First-principles data

formula, space group, measured, method, remark, result
tetragonal cerium dicarbide, No. 139, "a = 3.878, c = 6.488 Å", optB86b-vdW, -, cell length a 3.743 Å; c lattice constant 6.304 Å
R-phase bismuth ferrite, -, "bulk modulus 100 GPa (powder, synchrotron XRD in a diamond anvil cell at room temperature)", PBE+U, -, bulk modulus B0 99 GPa
γ-titanium aluminide, -, -, optB86b-vdW, -, total magnetic moment per atom 0.00 μ_B/atom
wittichenite Cu3BiS3, -, "formation enthalpy -209.9 kJ/mol (298 K, EMF)", vdW-DF2, it relaxed far from the starting structure, formation energy from the elements -0.32 eV/atom
CrVO4-type indium vanadate, -, volume 13.53 Å³/atom (diffraction), RPBE, -, mean atomic volume 14.7 Å^3/atom
SnP2S6, No. 146, -, r²SCAN+D3, -, mean atomic volume 22.6 Å^3/atom
1T-PtS2, P-3m1, band gap 0.95 eV (layer-type structure), r²SCAN0, -, calculated band-gap energy 2.84 eV
Sc5Si3, No. 193, -, SCAN, -, mean atomic volume 19.5 Å^3/atom
SnTiRh2, No. 139, -, AM05, -, cell length a 4.081 Å; c lattice constant 7.300 Å
Nb5Ge3, No. 140, -, vdW-DF2, -, total magnetic moment per atom 0.00 μ_B/atom
Ti2CS, P63/mmc, bulk modulus 191 GPa (MAX phase), rVV10, -, bulk modulus B0 174 GPa
fluorite-type strontium chloride, -, zone-centre TO phonon 147 cm⁻¹ (fluorite), GGA-PBE, -, TO phonon wavenumber at the Brillouin zone centre 126 1/cm
B1 lead telluride, -, "band gap 0.29 eV (powder, diffuse reflectance)", "HSE06, corrected for spin-orbit coupling", -, calculated band-gap energy 0.22 eV
Er2CdS4, Fd-3m, a = 11.19 Å (spinel), r²SCAN0, -, cell length a 11.134 Å
MnNi, P4/mmm, -, "BEEF-vdW, with its ensemble's spread", -, formation energy from the elements -0.13 eV/atom
TbIG (terbium iron garnet), -, -, PBE0, 4f levels left out, calculated band-gap energy 3.92 eV